Computed values

As measured, NbP (I41md) has a bulk modulus of 207 GPa (synchrotron XRD in a diamond anvil cell). PBEsol predicts that NbP (Fm-3m, no. 225) has a B<sub>0</sub> of 186 GPa.

PBEsol gives Ca<sub>3</sub>MgO<sub>4</sub> (P4/mmm, no. 123) a B<sub>0</sub> of 120 GPa.

In experiments on unstrained SrS (Fm-3m), the bulk modulus is 58 GPa. r2SCAN+D3(BJ) predicts that SrS (Fm-3m, no. 225) (constrained to the SrSe lattice) has a B<sub>0</sub> of 33 GPa.

PBE gives ZrNbC2 (P4/mmm) a B<sub>0</sub> of 260 GPa.

PET-OMat-S (machine-learned potential) gives purple gold (AuAl<sub>2</sub>) (constrained to the AuGa<sub>2</sub> lattice) a B<sub>0</sub> of 75 GPa.

PET-OMAD-S (machine-learned potential) predicts that Al3Nb3N8 (R-3m) has a B<sub>0</sub> of 216 GPa.

PBE+D3(BJ) predicts that P<sub>2</sub>Se<sub>3</sub> (R-3m, no. 166) has a B<sub>0</sub> of 48 GPa.

PET-MAD-S 1.6 (machine-learned potential) predicts that GeSi<sub>5</sub>C<sub>5</sub>Sn (Pm, no. 6) has a B<sub>0</sub> of 170 GPa.

PET-OMat-S (machine-learned potential) gives Y2CuGa8 (P4/mmm) a B<sub>0</sub> of 65 GPa.

Experimentally, Mo (Im-3m) has a bulk modulus of 261 GPa (293 K). CHGNet 0.3.0 (machine-learned potential) gives Mo (Im-3m, no. 229) a B<sub>0</sub> of 292 GPa.

PBE predicts that LiScCoH5 (P4/nmm) has a B<sub>0</sub> of 50 GPa.

SevenNet-0 (machine-learned potential) gives LiRuN (P6<sub>3</sub>mc, no. 186) a B<sub>0</sub> of 46 GPa.